GFN1-xTB (tight binding) run on InGa₆P₇ (Imm2), (001)-plane biaxial strain: +0.8% finished: E_strained − E_unstrained = 0.944 meV/atom, average in-plane normal stress (+ tensile, − compressive) = 0.822 GPa
DFT-PBEsol run on VNi2 (Immm), on the lattice of MoNi2 finished: electrical resistivity at 300 K = 20 uOhm cm
DFT-PBEsol run on Ba2FeLi (R3m) (remark: not the ground state) finished: total magnetic moment per atom = 0.5 μB per atom
DFT (r2SCAN) run on TaCo₂P₂ (P3̄m1) finished: atomic volume = 13 A^3/atom
OFR2 run on Ta₄VN₅ (P6̄m2) finished: atomic volume = 10 A^3/atom
DFT (r2SCAN) run on Mg3BN3 (P4/mmm), -1.2% uniaxial strain along [001] finished: lattice parameter a = 3.092 Å, unit-cell parameter c = 7.748 Å, crystallographic density Dx = 2.820 g cm⁻³, average nearest-neighbor distance = 1.741 Å, minimum distance from N to its nearest neighbors = 1.338 Å, first-shell N bond distance (max.) = 2.186 Å [observed: Mg3BN3 (tetragonal, high-pressure phase): density = 2.75 g/cm³]
vdW-DF-cx run on WMoS4 (P-6m2) finished: atomic volume = 18 A^3/atom
r²SCAN+SOC run on TaVCN (P6₃mc) finished: ΔHf = -0.9 eV per atom
PET-OMAD-S (machine-learned potential) run on TiGeO₄ (I4̄m2) finished: Hill-averaged shear modulus GH = 67.88 GPa, isotropic Young's modulus in the Voigt–Reuss–Hill (VRH) scheme = 181.9 GPa, maximum phonon frequency at Γ (simulation cell) = 789.9 cm⁻¹, mixing energy relative to TiO₂ and GeO₂ in the I41/amd structure = 21.69 meV/atom, Poisson's ratio νH in the Hill approximation = 0.340, longitudinal acoustic velocity (polycrystalline average) = 7.772 km s⁻¹
hybrid DFT (HSE06) run on BaSrAuP (F4̄3m) (remark: without LO-TO splitting) finished: maximum zone-center phonon frequency (no LO-TO splitting) = 141 cm⁻¹
hybrid DFT (HSE06) run on Cs₂Hg₃Zr₂S₈ (P1̄) finished: ΔHf = -1.1 eV per atom
hybrid DFT (HSE06) run on CdHg₂S₃ (Imm2), same cell size and shape as MgHg₂S₃ finished: calculated direct band gap = 0.992 eV
EAM (force field) run on Ti4MoCu3 (P4/mmm) (remark: without LO-TO splitting) finished: maximum zone-center phonon frequency (no LO-TO splitting) = 251 cm⁻¹
DFT (LDA) run on 4H-SnS₂, 4.5 GPa finished: calculated direct band gap = 1.047 eV [observed: SnS2 (P-3m1) at ambient pressure: smallest direct gap = 2.88 eV (optical measurement)]
DFT-PBEsol run on V₂MoO₈ (Cmm2), uniaxial strain ε = -2.25% along [010] (remark: without LO-TO splitting) finished: maximum zone-center phonon frequency (no LO-TO splitting) = 992 cm⁻¹
DFT (r2SCAN) run on chalcopyrite CdSnAs₂, (100)-plane biaxial strain: -1.5% finished: E_strained − E_unstrained = 2.926 meV/atom, average in-plane normal stress (+ tensile, − compressive) = -1.116 GPa